{"formula": "tetragonal NbPt6In", "sg": "#123", "case": "Ti_Nb center, on 1 of 4 sublattice sites", "xc": "DFT (r2SCAN)", "lattice parameter a [Å]": 3.988, "unit-cell parameter c [Å]": 7.973, "mean dopant-site bond length (CN = 12) [Å]": 2.773, "volume change per atom [%]": -0.536}
{"formula": "tetragonal AgGa3As2Se2", "sg": "#115", "case": "Ca_Ag center, on 1 of 4 sublattice sites", "xc": "DFT (r2SCAN)", "lattice parameter a [Å]": 4.031, "unit-cell parameter c [Å]": 12.07, "mean dopant-site bond length (CN = 4) [Å]": 2.806, "volume change per atom [%]": 2.801}
{"formula": "hexagonal Y2CuAs2", "sg": "#194", "xc": "DFT (r2SCAN)", "lattice parameter a [Å]": 4.102, "unit-cell parameter c [Å]": 14.40}
{"formula": "chalcopyrite-type ZnSnSb2", "case": "Re_Zn center, on 1 of 8 sublattice sites", "xc": "DFT (r2SCAN)", "lattice parameter a [Å]": 6.328, "unit-cell parameter c [Å]": 12.65, "mean dopant-site bond length (CN = 4) [Å]": 2.557, "volume change per atom [%]": 0.284}
{"formula": "cubic Ba2UNiO6", "sg": "#225", "xc": "DFT (PBEsol)", "lattice parameter a [Å]": 8.251, "lab value": "a = 8.336 Å (experimental value quoted from Galasso)"}
{"formula": "rhombohedral Co5Pt2Pd", "sg": "#160", "case": "Ni_Pt center (site 1 of 2), Ni doping level: 25%", "xc": "DFT (r2SCAN)", "lattice parameter a [Å]": 2.622, "unit-cell parameter c [Å]": 49.98, "mean dopant-site bond length (CN = 12) [Å]": 2.552, "volume change per atom [%]": -2.495}
{"formula": "Co2NiB", "sg": "C2", "case": "N substituting for B, 1 in 8", "xc": "DFT (PBEsol)", "lattice parameter a [Å]": 11.79, "unit-cell parameter b [Å]": 4.131, "unit-cell parameter c [Å]": 8.422, "mean dopant-site bond length (CN = 9) [Å]": 2.197, "volume change per atom [%]": 0.274}
{"formula": "RhSbSe4", "case": "I_Se center (next to 1 Rh and 2 Sb) in a sheet, on 1 of 24 sublattice sites", "xc": "DFT (r2SCAN)", "lattice parameter a [Å]": 3.759, "unit-cell parameter b [Å]": 6.487, "out-of-plane distance between the outermost atoms [Å]": 3.500, "mean dopant-site bond length (CN = 3) [Å]": 2.999, "per-atom area change ΔA/A_0 [%]": 0.676}
{"formula": "monoclinic Cd4Hg3Te7", "sg": "#5", "case": "Al_Cd center (site 3 of 4), on 1 of 8 sublattice sites", "xc": "DFT (r2SCAN)", "lattice parameter a [Å]": 6.563, "unit-cell parameter b [Å]": 45.92, "unit-cell parameter c [Å]": 4.642, "mean dopant-site bond length (CN = 4) [Å]": 2.671, "volume change per atom [%]": -0.060}
{"formula": "monoclinic Bi2Sb2SeTe5", "sg": "#12", "case": "Sn_Bi center, on 1 of 6 sublattice sites", "xc": "r²SCAN+D3(BJ)", "lattice parameter a [Å]": 7.409, "unit-cell parameter b [Å]": 4.275, "unit-cell parameter c [Å]": 20.64, "mean dopant-site bond length (CN = 6) [Å]": 3.012, "volume change per atom [%]": -1.291}
{"formula": "RhCo6", "sg": "I4/mmm", "case": "Ni substituting for Co (site 2 of 3), 1 in 30", "xc": "DFT (PBEsol)", "lattice parameter a [Å]": 2.521, "unit-cell parameter c [Å]": 24.16, "mean dopant-site bond length (CN = 12) [Å]": 2.471, "volume change per atom [%]": -0.010}
{"formula": "monoclinic SrMgAu2Ge2", "sg": "#12", "case": "Li_Au center, on 1 of 8 sublattice sites", "xc": "DFT (r2SCAN)", "lattice parameter a [Å]": 7.619, "unit-cell parameter b [Å]": 4.398, "unit-cell parameter c [Å]": 7.647, "mean dopant-site bond length (CN = 7) [Å]": 2.774, "volume change per atom [%]": 0.816}
{"formula": "orthorhombic CaPt2GaSi", "sg": "#67", "case": "Zn_Pt center (5-fold site), on 1 of 12 sublattice sites", "xc": "DFT (r2SCAN)", "remark": "doubtful: the cells may differ in a second way, such as a distortion that only some of them made, so their differences needn't come from the stated change", "lattice parameter a [Å]": 5.702, "unit-cell parameter b [Å]": 6.223, "unit-cell parameter c [Å]": 10.11}
{"formula": "hexagonal CuCNS", "sg": "#186", "xc": "DFT (PBEsol)", "lattice parameter a [Å]": 3.762, "unit-cell parameter c [Å]": 10.86, "lab value": "a = 3.85, c = 10.938 Å"}
{"formula": "trigonal Cu2Al3", "sg": "#164", "case": "Be_Cu center, on 1 of 12 sublattice sites", "xc": "DFT (r2SCAN)", "lattice parameter a [Å]": 4.089, "unit-cell parameter c [Å]": 5.000, "mean dopant-site bond length (CN = 11) [Å]": 2.593, "volume change per atom [%]": -0.467}
{"formula": "CuPS3", "sg": "P42/mnm", "case": "Sn substituting for P, 1 in 8", "xc": "DFT (r2SCAN)", "lattice parameter a [Å]": 5.304, "unit-cell parameter c [Å]": 15.19, "mean dopant-site bond length (CN = 4) [Å]": 2.408, "volume change per atom [%]": 1.317}
{"formula": "Ta2Mo2Se5Te3", "sg": "P3m1", "case": "Bi substituting for Te (site 1 of 3), 1 in 9", "xc": "r²SCAN+rVV10", "lattice parameter a [Å]": 3.437, "unit-cell parameter c [Å]": 27.22, "mean dopant-site bond length (CN = 3) [Å]": 3.025, "volume change per atom [%]": -0.489}
{"formula": "tetragonal MgV2O4", "sg": "#141", "case": "Pb_V center, on 1 of 8 sublattice sites", "xc": "DFT (r2SCAN)", "lattice parameter a [Å]": 6.024, "unit-cell parameter c [Å]": 8.604, "mean dopant-site bond length (CN = 6) [Å]": 2.380, "volume change per atom [%]": 6.095}
{"formula": "triclinic BaCdP2O7", "sg": "#2", "case": "F_O center (site 2 of 7), on 1 of 28 sublattice sites", "xc": "hybrid DFT (HSE06)", "lattice parameter a [Å]": 5.709, "unit-cell parameter b [Å]": 7.383, "unit-cell parameter c [Å]": 7.604, "mean dopant–nearest-neighbour distance [Å]": 1.574, "volume change per atom [%]": 3.287}
{"formula": "tetragonal Ba4Pt4In2SnPbGe8", "sg": "#107", "xc": "DFT (r2SCAN)", "remark": "doubtful: the k-mesh, or the interpolation on it, may be too coarse", "lattice parameter a [Å]": 6.664, "unit-cell parameter c [Å]": 21.36}
{"formula": "tetragonal Si5C3", "sg": "#121", "xc": "DFT (r2SCAN)", "lattice parameter a [Å]": 4.648, "unit-cell parameter c [Å]": 9.210}
{"formula": "HfNiGe2", "sg": "P21/m", "xc": "DFT (PBEsol)", "remark": "doubtful: the k-mesh, or the interpolation on it, may be too coarse", "lattice parameter a [Å]": 3.579, "unit-cell parameter b [Å]": 4.118}
{"formula": "Ti3Rh4Au", "sg": "R-3m", "xc": "DFT (r2SCAN)", "lattice parameter a [Å]": 4.369, "unit-cell parameter c [Å]": 21.55, "mass per unit volume [g/cm³]": 10.52, "mean nearest-neighbour (NN) spacing [Å]": 2.560, "shortest interatomic distance [Å]": 2.436}
{"formula": "monoclinic Pb7S5Se2", "sg": "#12", "case": "In_Pb center (site 1 of 4), on 1 of 21 sublattice sites", "xc": "DFT (r2SCAN)", "lattice parameter a [Å]": 7.386, "unit-cell parameter b [Å]": 4.268, "unit-cell parameter c [Å]": 24.26, "mean dopant-site bond length (CN = 6) [Å]": 2.764, "volume change per atom [%]": -0.944}